Compound; Space group; Functional; Net magnetic moment [μB per atom]; observed
RuY6I10; #2; r2SCAN+rVV10; 0.00; -
CoFeVSi; #216; r2SCAN meta-GGA; 0.49; CoFeVSi (alloy, Fm-3m): saturation moment per atom = 0.525 μB (film, 10 K, saturation magnetisation)
MoMn7O12; #160; r2SCAN meta-GGA; 0.00; -
CBBF; #155; r2SCAN meta-GGA; 0.00; -
Ta2BS2; #164; r2SCAN+rVV10; 0.00; -
B2O2S; #80; DFT (PBE); 0.00; -
strontium cobaltite; #63; r2SCAN+U; 0.00; SrCoO3 (cubic perovskite, Pm-3m): saturation moment per atom = 0.5 μB
thallium indium diselenide; #119; r2SCAN+rVV10; 0.00; -